Calculations on Sr₂Ga₂O₅ (Ima2, No. 46) with DFT-r2SCAN yield a mean atomic volume of 13.2 Å³/atom.
With DFT-r2SCAN, we obtain for Ni₂GaSi₂ (P6₃/mmc, No. 194) a mean atomic volume of 13.4 Å³/atom.
Calculations on Cu₂PtO₃ (Cccm, No. 66) with r2SCAN+U yield a mean atomic volume of 11.5 Å³/atom.
Experimentally, Rb2Sn2O3 (R-3m) has a volume of 23.07 Å³/atom (diffraction). Calculations on Rb₂Sn₂O₃ (P4₂/nnm, No. 134) with DFT-r2SCAN yield a mean atomic volume of 23.2 Å³/atom.
Measurements on BiMnO(PO4) (P21/c) find a volume of 13.35 Å³/atom (diffraction). Calculations on BiMnO(PO₄) (P1̄, No. 2) with r2SCAN+U yield a mean atomic volume of 13.2 Å³/atom.
With HSEsol, we obtain for NaVN₂ (I4̄2d, No. 122) a mean atomic volume of 13.1 Å³/atom.
With DFT-r2SCAN, we obtain for MgNi₄As₂ (P4₂/mnm, No. 136) a mean atomic volume of 13.3 Å³/atom.
With DFT-r2SCAN, we obtain for BeB₂O₄ (P1̄, No. 2) a mean atomic volume of 7.1 Å³/atom.
With r2SCAN+rVV10, we obtain for InGaS₂ (Pmn2₁, No. 31) a mean atomic volume of 22.0 Å³/atom.
Calculations on TiFe₄Co₂Al₂Si₃ (P3̄m1, No. 164) with DFT-r2SCAN yield a mean atomic volume of 10.8 Å³/atom.
Calculations on CrGe₅Te₆Se (R3m, No. 160) with DFT-r2SCAN yield a mean atomic volume of 27.5 Å³/atom.
Calculations on Sr₂WO₅ (Pna2₁, No. 33) with r2SCAN+U yield a mean atomic volume of 13.8 Å³/atom.
Calculations on LaTe₂S (I4₁/amd, No. 141) with r2SCAN+rVV10 yield a mean atomic volume of 28.7 Å³/atom.
With DFT-r2SCAN, we obtain for anti-Ruddlesden–Popper Ca₄Bi₂O a mean atomic volume of 26.4 Å³/atom.
Calculations on ThRu₂B₂ (Fddd, No. 70) with DFT-r2SCAN yield a mean atomic volume of 14.9 Å³/atom.
As measured, TlCuPSe3 (P21/c) has a volume of 24.70 Å³/atom (175 K, diffraction). With DFT-r2SCAN, we obtain for TlCuPSe3 (P21/c) a mean atomic volume of 26.2 Å³/atom.
Calculations on BaC2 (Cmce) with DFT-r2SCAN yield a mean atomic volume of 23.1 Å³/atom.
With r2SCAN+U, we obtain for Ho3Ni2TaO9 (P21/c) a mean atomic volume of 11.4 Å³/atom.
Calculations on Sr₂Ti₂O₅ (P4₂/mmc, No. 131) with DFT-r2SCAN yield a mean atomic volume of 13.3 Å³/atom.
Calculations on Hf₂Ge₃ (Pmmn, No. 59) with r2SCAN+rVV10 yield a mean atomic volume of 17.8 Å³/atom.
With DFT-r2SCAN, we obtain for ZnAl₂GeN₄ (Pmn2₁, No. 31) a mean atomic volume of 10.9 Å³/atom.
Calculations on cubic Laves phase CuBe₂ with DFT-r2SCAN yield a mean atomic volume of 8.8 Å³/atom.
With r2SCAN+rVV10, we obtain for ThVO₄Br (Cmcm, No. 63) a mean atomic volume of 17.9 Å³/atom.
Calculations on Sr₂AgCu₂V₃O₁₂ (C2/c, No. 15) with r2SCAN+U yield a mean atomic volume of 12.8 Å³/atom.